First-principles data

Formula & Symmetry & Case & experimental value & Functional & Computed Eg (direct) [eV] \\
\hline
Cd2ZnS2Se & Imm2 & - & - & DFT (PBE) & 1.158 \\
GeSe & - & 2D sheet & - & DFT (PBE) & 2.491 \\
Pb2GaSbO6 & P4/mmm, No. 123 & - & - & DFT (PBE) & 0.755 \\
HfGe2SiO8 & Pmmm, No. 47 & - & - & DFT (PBEsol) & 1.385 \\
h-BN & P63/mmc & - & BN (hexagonal (h-BN), P63/mmc): smallest direct gap = 6.4 eV (film, 300 K, photocurrent spectroscopy) & GW (G0W0@PBE) & 4.955 \\
CaIn2AsP & P63mc & - & - & HSE06 hybrid DFT & 0.760 \\
Pb2SeTe & P4mm & -1% uniaxial strain along [001] & unstrained PbSe0.5Te0.5 (alloy, Fm-3m): band gap = 0.3 eV (300 K, optical gap) & HSE06@PBE & 0.578 \\
spinel MgIn2O4 & Fd-3m & at 15 GPa & - & DFT (PBE) & 2.458 \\
Ge2SiN4 & Pm, No. 6 & +3% biaxial strain in (001), no Poisson relaxation & - & DFT (PBEsol) & 2.264 \\
W4S5Se3 & P3m1, No. 156 & (0001) plane strained biaxially by -2% & - & PBE0 & 2.919 \\
KGe2Br5 & I4/mcm, No. 140 & - & - & HSE06@PBE & 3.056 \\
Ba2HgO3 & C2/c, No. 15 & - & - & PBE0@PBE & 3.335 \\